Formula & Symmetry & System & experiment & Functional & Remark & Result \\
\hline
rock-salt zirconium nitride & - & (001) in-plane biaxial strain of +2%, no out-of-plane cell relaxation & - & r²SCAN & - & near-Fermi-level density of states (DOS, window half-width ≈ 0.2 eV) 0.340 states/eV per atom; ⟨v$_{F}$⟩ 9.958 10⁵ m/s; strain energy 18.47 meV per atom; average in-plane stress (tensile positive) 11.83 GPa \\
CdZn3S2Te2 & Cmm2 & - & - & r²SCAN & - & a 8.281 Å; b-axis lattice constant 8.372 Å; length of lattice vector c 5.832 Å; crystal density 5.157 g/cm^3; average distance from each atom to its closest neighbor 2.470 Å; shortest Cd–neighbor distance in the first coordination shell 2.569 Å \\
tetragonal Hf-Al compound HfAl & P4/mmm & - & - & GGA-PBEsol & - & near-Fermi-level density of states (DOS, window half-width ≈ 0.4 eV) 0.713 states/eV per atom; relative energy vs. P$\bar{6}$m2 ordering -162.7 meV per atom \\
monoclinic ordered Ge$_{0.5}$Sn$_{0.5}$O$_{2}$ & C2 & - & - & LDA & doubtful & m$_{h}$* (harmonic average over directions) 4.894 mₑ \\
L12 Ni$_{3}$Ge & - & - & - & LDA & without LO-TO splitting & highest optical phonon frequency at Γ 303 cm-1 \\
hexagonal ordered Si$_{0.5}$Ge$_{0.5}$ & P6$_{3}$/mmc & - & - & revPBE & - & ⟨v$_{F}$⟩ 11.83 10⁵ m/s \\
YPt2Ga2 & I4/mmm & - & - & AM05 & - & near-Fermi-level density of states (DOS, window half-width ≈ 0.2 eV) 0.507 states/eV per atom \\
hexagonal lithium antimonide & P6$_{3}$/mmc & - & - & GGA-PBE & - & lowest optical phonon frequency at Γ (imaginary shown as negative) 54.63 cm-1; orientationally averaged electronic relative permittivity ε$_{r}$,∞ 8.266; n$_{avg}$ (long-wavelength limit, mean over directions) 2.875 \\
orthorhombic Nb$_{3}$AsP$_{2}$ & Fdd2 & - & - & LDA & - & atomic volume 15.8 A^3/atom \\
GaB3P4 & P-43m & - & - & GFN1-xTB (tight binding) & - & ν$_{VRH}$ 0.237; H$_{V}$ (empirical estimate) 11.91 GPa; v$_{L}$ (polycrystal) 8.444 km/s; isotropic aggregate V$_{S}$ 4.957 km/s; Debye temperature derived from elastic moduli 669.1 K \\
titanium diselenide (TiSe$_{2}$) & - & ultrathin sheet & - & GGA-PBE & - & E$_{vac}$ − E$_{F}$ 5.35 eV \\
rhombohedral zinc silicon nitride (ZnSiN$_{2}$) & R$\bar{3}$m & - & - & GGA-PBEsol & - & electron band mass 0.43 mₑ \\
rhombohedral ordered Mg$_{0.5}$Zn$_{0.5}$SnO$_{3}$ & R3 & lattice parameters set to CdZnSn$_{2}$O$_{6}$ values & - & GGA-PBEsol & - & electron band mass 0.20 mₑ \\
tetragonal iron platinum germanide (Fe$_{6}$PtGe) & P4/mmm & [001] axis strained uniaxially by -2.4% & - & WC & - & near-Fermi-level density of states (DOS, window half-width ≈ 0.2 eV) 0.771 states/eV per atom; spin polarisation near the Fermi level -21.78 %; maximum atom-resolved spin moment 2.590 Bohr magnetons \\
trigonal AlGaNAs & P3m1 & lattice parameters set to GaAlNP values & - & PBE+SOC & - & computed bandgap 0.00 eV \\
cubic gallium phosphide & - & - & band gap = 2.26 eV (300 K) & PBEsol0 & - & computed bandgap 2.91 eV \\
cubic titanium aluminum nitride (Ti$_{3}$AlN) & Pm$\bar{3}$m & [110] axis strained uniaxially by +1% & - & GGA-PBEsol & doubtful & strain energy 0.435 meV per atom \\
trigonal Mo-Ir compound MoIr & P$\bar{3}$m1 & - & MoIr (Pmma): band gap = 0 eV (a metal, no gap) & PW91 & - & computed bandgap 0.00 eV \\
w-BN & P63mc & +2.4% biaxial strain in the (0001) plane & BN (hexagonal layered, P63/mmc): smallest direct gap = 6.36 eV (film, 300 K, photocurrent excitation spectroscopy) & r²SCAN & - & computed min. direct gap 8.521 eV \\
orthorhombic ordered W$_{0.25}$Mo$_{0.75}$Te$_{2}$ & Imm2 & [100] axis strained uniaxially by +0.5% & - & GGA-PBE & - & m$_{h}$* (harmonic average over directions) 1.272 mₑ \\
WTiSe2Te2 & P3m1 & - & - & rev-vdW-DF2 & - & near-Fermi-level density of states (DOS, window half-width ≈ 0.2 eV) 0.391 states/eV per atom \\
rhombohedral GeSb$_{2}$S$_{2}$Te$_{2}$ & R3m & - & - & LDA & - & atomic volume 25.0 A^3/atom \\
trigonal Pb$_{3}$C$_{2}$Ge & P3m1 & - & - & MACE-MPA-0 (machine-learned potential) & - & atomic volume 22.6 A^3/atom \\
rhombohedral lithium cobalt tantalum oxide (Li$_{2}$Co$_{3}$TaO$_{8}$) & R$\bar{3}$m & [0001] axis strained uniaxially by -2% & - & PET-MAD-S 1.6 (machine-learned potential) & - & strain energy 2.617 meV per atom; applied uniaxial stress (σ > 0 for tension) -4.413 GPa \\
monoclinic ordered PtIrSi$_{0.5}$Ge$_{1.5}$ & Pm & - & - & PET-OMat-S (machine-learned potential) & - & lowest optical phonon frequency at Γ (imaginary shown as negative) 59.35 cm-1 \\
orthorhombic ordered HgS$_{0.5}$Se$_{0.25}$Te$_{0.25}$ & Pmmm & - & - & LDA & - & atomic volume 22.3 A^3/atom \\
orthorhombic iridium tungsten oxide (IrWO$_{5}$) & Amm2 & ε$_{biax}$ = +1.6% in the (001) plane & - & GGA-PBE & - & near-Fermi-level density of states (DOS, window half-width ≈ 0.2 eV) 0.296 states/eV per atom; maximum atom-resolved spin moment 0.000 Bohr magnetons; strain energy 10.76 meV per atom; average in-plane stress (tensile positive) 8.160 GPa \\
TiSi2O6 & C2 & - & - & WC & - & m$_{h}$* (harmonic average over directions) 2.647 mₑ \\
rhombohedral AlCuC$_{2}$O$_{6}$ & R$\bar{3}$ & (0001) in-plane biaxial strain of +1.5%, no out-of-plane cell relaxation & - & HSE03 & - & computed min. direct gap 3.320 eV \\
trigonal Rh-Co compound RhCo & P3m1 & - & - & SevenNet-l3i5 (machine-learned potential) & - & lowest optical phonon frequency at Γ (imaginary shown as negative) 24.91 cm-1 \\
Mo5W3 & Im-3m & - & - & GGA-PBE & - & atomic volume 15.9 A^3/atom \\
cubic perovskite STO & - & - & - & PET-OMAD-S+D3(BJ) (machine-learned potential) & - & lowest optical phonon frequency at Γ (imaginary shown as negative) 72.62 cm-1 \\